Computed values

β-GaSe by PBE+D3(BJ) -> formation energy -0.56 eV/atom [observed: GaSe (phase not stated): formation enthalpy = -145 kJ/mol (single crystal, 298.15 K, combustion and synthesis calorimetry)]
rhombohedral ordered AlAs0.5Sb0.5 (R3m, no. 160) by PBEsol -> theoretical band gap 0.32 eV
MoCrC2 (P-3m1) by PBEsol -> elastic Debye temperature 879.2 K
TiAgZn3P4 (P-43m), C substituting for P, 1 in 16 by PBE (remark: doubtful: the average over energy may be far from the value at the Fermi level itself, and can even change the other way) -> density of states within about 0.4 eV of the Fermi level 0.422 states/eV per atom
trigonal CuCo (P-3m1, no. 164) by PBEsol -> bulk modulus 194 GPa
BaMg2Bi2 (P-3m1), As substituting for Bi, 1 in 12 by PBEsol -> substitution energy -0.57 eV
hexagonal MoSeTe (P-6m2, no. 187), As atom occupying a Se lattice site (As_Se), 1 in 8 by rev-vdW-DF2 -> lattice constant a 3.428 Å, lattice constant c 13.27 Å, mean distance from the doped site to its 3 nearest neighbours 2.559 Å, change in volume per atom -1.294 %
tetragonal ordered ScAuSn0.5Ge0.5 (P-4m2, no. 115) by PET-OMat-S (machine-learned potential) -> bulk modulus 86 GPa
rhombohedral TiVCN (R3m, no. 160), (11-20) face, 4.4 Å film by vdW-DF2 -> density of states within about 0.2 eV of the Fermi level 0.523 states/eV per atom
monoclinic Fe2Cr3 (C2/m, no. 12) by MEAM (force field) -> volume 11.9 Å³/atom
rhombohedral ordered Cd0.5Zn0.5O (R3m, no. 160), Cl atom occupying an O lattice site (Cl_O) (next to 3 Cd and 1 Zn), 1 in 14 by r2SCAN -> lattice constant a 3.400 Å, lattice constant c 17.44 Å, mean distance from the doped site to its 4 nearest neighbours 2.530 Å, change in volume per atom 3.680 %
CdZn4S4Se (R3m) by PBE -> formation energy -0.72 eV/atom
B1 YN, C atom occupying a N lattice site (C_N), 1 in 16 by PBE (remark: doubtful: the moment doesn't fit the electron count, so bands are partly filled on this k-mesh) -> net spin moment of the cell 0.778 μB, largest spin moment on one atom 0.164 μB
hexagonal CuCaP (P63/mmc, no. 194) by r2SCAN -> lattice constant a 4.014 Å, lattice constant c 7.901 Å [observed: a = 4.056, c = 7.805 Å (powder XRD)]
trigonal ordered AlSe0.5S0.5 (P3m1, no. 156), As atom occupying a S lattice site (As_S) (site 2 of 4), 1 in 12 by r²SCAN+D3(BJ) -> largest spin moment on one atom 0.247 μB
trigonal ordered W0.5Mo0.5SSe (P3m1, no. 156), As atom occupying a Se lattice site (As_Se) (site 1 of 4), 1 in 16 by PBE+D3(BJ) -> lattice constant a 3.218 Å, lattice constant c 24.68 Å, mean distance from the doped site to its 3 nearest neighbours 2.548 Å, change in volume per atom -0.474 %